GeSiTe3 (P-1) | r²SCAN+D4 | ΔH$_f$ -0.02 eV/atom
ZnPd$_7$Ba$_2$P$_3$ (I$\bar{4}$m2) | r2SCAN | ΔH$_f$ -0.75 eV/atom
B2 CoHf (Pm$\bar{3}$m) | r2SCAN | ΔH$_f$ -0.43 eV/atom; vs experiment: formation enthalpy = -85.7 kJ/mol, or -0.444 eV per atom (by direct synthesis calorimetry)
GaBe$_6$Ir$_5$ (Immm) | r2SCAN | ΔH$_f$ -0.61 eV/atom
La3InTe6 (Cmc21) | r2SCAN | ΔH$_f$ -1.51 eV/atom
BaO$_3$ (Aea2) | r²SCAN+rVV10 | ΔH$_f$ -1.53 eV/atom
PdSbTe (P213) | r2SCAN | ΔH$_f$ -0.37 eV/atom
ThGeSe (I4/mmm) | r2SCAN | ΔH$_f$ -1.45 eV/atom
MgAg$_2$SiSe$_3$S (Cm) | r2SCAN | ΔH$_f$ -0.64 eV/atom
Cu$_2$Ni (P$\bar{3}$m1) | PBEsol | ΔH$_f$ 0.00 eV/atom
Zn$_2$PdMg (Fm$\bar{3}$m) | r2SCAN | ΔH$_f$ -0.37 eV/atom
Mg$_2$Ge$_2$As$_3$P (C2) | r²SCANh | ΔH$_f$ -0.38 eV/atom
Mo$_8$WZr$_7$O$_{32}$ (I$\bar{4}$2m) | r²SCAN+U | ΔH$_f$ -2.79 eV/atom
Zn$_2$PdTi$_3$ (P4/mmm) | r²SCAN+rVV10 | ΔH$_f$ -0.34 eV/atom
L21 Zn$_2$AuCu | r2SCAN | ΔH$_f$ -0.15 eV/atom
Al$_9$Co$_2$ (P2$_1$/c), treated as non-magnetic | r²SCAN+rVV10 | ΔH$_f$ -0.28 eV/atom; vs experiment: Al9Co2 (P21/c): formation enthalpy = -330 kJ/mol